DFT results

Task: estimate the DFT-r2SCAN result for Ti₆O (titanium oxide) (P3̄1c).
Answer: V/N 15.2 Å³/atom
As measured, it has a volume of 15.49 Å³/atom (diffraction).

Task: estimate the r²SCAN+rVV10 result for CuGa₃(NO₂)₄(NO₃)₁₆ (C2).
Answer: V/N 12.2 Å³/atom

Q: What does r²SCAN+rVV10 give for Cs₂BiSb₂ (cesium bismuth antimonide) (Fmmm)?
A: The V/N is 47.5 Å³/atom.

Q: What does DFT-r2SCAN give for Sc8Sb4S3 (R-3m)?
A: The V/N is 22.6 Å³/atom.

Q: What does r²SCAN+rVV10 give for Nb₂PtTe₆ (niobium platinum telluride) (C2/m)?
A: The V/N is 27.3 Å³/atom.

Q: What does DFT-r2SCAN give for Li₃Mg₄Al₂ intermetallic (P3̄m1)?
A: The V/N is 19.1 Å³/atom.

Task: estimate the r²SCAN+U+rVV10 result for ZnMnGeO₄ (Pnma).
Answer: V/N 11.6 Å³/atom

Task: estimate the r²SCANh result for Ag₈Al₇MoO₁₆ (silver aluminum molybdenum oxide) (P3̄m1).
Answer: V/N 11.3 Å³/atom